Task: estimate the DFT (r2SCAN) result for Ba3SrGe2O6 (P-3m1) (-2% biaxial strain in the (10-10) plane).
Answer: hole effective mass (harmonic mean over directions) 1.145 m_e, strain-induced change in total energy 4.769 meV/atom and half-trace of the in-plane stress tensor (compression negative) -2.114 GPa

Q: What does GFN1-xTB (tight binding) give for 2H-WSe2 (+3.38% shear strain between [11-20] and [1-100])?
A: The hole effective mass (harmonic mean over directions) is 0.770 m_e, the strain-induced change in total energy is 5.322 meV/atom and the shear stress component is 2.671 GPa.
Experimentally, WSe2 (monolayer, P63/mmc) has a hole mass of 0.45 m_e (monolayer, temperature dependence of Shubnikov-de Haas oscillation amplitude).